| Crystal | Space group | Case | Theory | Remark | Result | lab value |
|---|---|---|---|---|---|---|
| monoclinic magnesium metavanadate (MgV2O6) | C2/m | - | HSE06 | - | calculated smallest direct gap 4.466 eV | - |
| Mg5SSe4 | Immm | at 8 GPa | DD-RSH-CAM | - | calculated smallest direct gap 3.271 eV | - |
| hexagonal Rb2Zn2PAs | P-6m2 | same cell size and shape as K2Zn2PAs | HSE06 | - | calculated smallest direct gap 1.560 eV | - |
| SrTiP2O8 | C2/m | - | rSCAN | - | calculated smallest direct gap 3.036 eV | - |
| cinnabar-type mercuric oxide | - | +3% biaxial strain parallel to (11-20) | HSE12s | - | calculated smallest direct gap 2.950 eV | - |
| cubic TiRhAs (titanium rhodium arsenide) | F-43m | +1% [111] uniaxial strain | HSE06 | - | calculated smallest direct gap 2.440 eV; energy relative to the unstrained cell 0.932 meV/atom; uniaxial stress, positive in tension 2.142 GPa | - |
| Ga3AlPAs3 | Amm2 | +1.5% biaxial strain in the (001) plane | LAK | doubtful: the cell may not be fully relaxed | calculated smallest direct gap 1.380 eV | - |
| rhombohedral NaCuF2 (sodium copper fluoride) | R-3m | - | HSE06 | - | calculated smallest direct gap 4.852 eV | - |
| cubic Bi12SnO20 (bismuth tin oxide) | I23 | - | LDA | - | calculated smallest direct gap 2.585 eV | - |
| rhombohedral Al5N2P3 | R3m | - | HSEsol | - | calculated smallest direct gap 0.536 eV; hole mass (harmonic mean over directions) 0.396 m_e | - |
| tetragonal SrAgSCl | P4/nmm | -1.2% [001] uniaxial strain | AK13 | - | calculated smallest direct gap 2.433 eV | - |
| wurtzite zinc oxide | P63mc | +0.5% [1-100] uniaxial strain | HSE06 | - | calculated smallest direct gap 2.351 eV | unstrained ZnO (P63mc): band gap = 3.2 eV (300 K) |
| MgBi2 | I4122 | - | PBEsol | doubtful: the gap is so narrow that the bands may be crossed or inverted | calculated smallest direct gap 0.181 eV | - |
| monoclinic Ga2S2Te | Cc | - | LDA | - | calculated smallest direct gap 1.544 eV | - |
| NaAlSiSe4 | I-4 | on the lattice of AgAlSiSe4 | r2SCAN+D3(BJ)+SOC | - | calculated smallest direct gap 3.201 eV | - |
| Ba3Lu4O9 | R3 | - | DD-r2SCANH | - | calculated smallest direct gap 6.054 eV | band gap = 5.64 eV (powder, diffuse reflectance) |
| rhombohedral Ca2AsPS6 | R3 | +1% biaxial strain parallel to (0001) | HSE12 | - | calculated smallest direct gap 3.854 eV | - |
| orthorhombic Ge3Si2C3 | Fmm2 | - | PBEsol | doubtful: the gap is so narrow that the bands may be crossed or inverted | calculated smallest direct gap 0.408 eV | - |
| Sr3SeO6 | R-3 | on the lattice of Ba3SeO6 | r2SCAN0 | - | calculated smallest direct gap 4.974 eV | - |
| rhombohedral CsNa2BiF6 (cesium sodium bismuth fluoride) | R3 | - | HISS+SOC | - | calculated smallest direct gap 6.511 eV | - |
| rhombohedral KNaBa2Br6 (potassium sodium barium bromide) | R3 | -0.75% biaxial strain parallel to (0001) | r2SCAN | - | calculated smallest direct gap 5.222 eV | - |
| orthorhombic MgHg2S3 (magnesium mercury sulfide) | Cmc21 | - | GW (G0W0@PBEsol) | - | calculated smallest direct gap 1.367 eV | - |
| RbInW2O8 | P-3m1 | - | evGW0@r2SCAN | - | calculated smallest direct gap 7.114 eV | - |
| wurtzite cadmium sulfide | P63mc | +0.5% biaxial strain parallel to (11-20) | LDA | - | calculated smallest direct gap 0.840 eV | unstrained CdS (wurtzite, P63mc): band gap = 2.53 eV (300 K) |